Calculations on a random mixed crystal of In0.5Ga1.5O3 (R-3c) with DFT-HSE06 yield a theoretical band-gap energy (incl. SOC) of 3.82 eV, a theoretical minimum direct band gap of 4.09 eV and a theoretical band gap bowing parameter of 1.76 eV. When In0.5Ga1.5O3 (alloy) is measured, the band gap is 4.55 eV (PLD film). When In0.5Ga1.5O3 (alloy, monoclinic beta-Ga2O3 type (dominant), C2/m) is measured, the band gap is 4.55 eV (film).
With DFT-HSE06, we obtain for a random mixed crystal of Sn0.881Zr0.119O2 (P42/mnm) a theoretical band-gap energy (incl. SOC) of 3.24 eV and a theoretical band gap bowing parameter of -0.98 eV.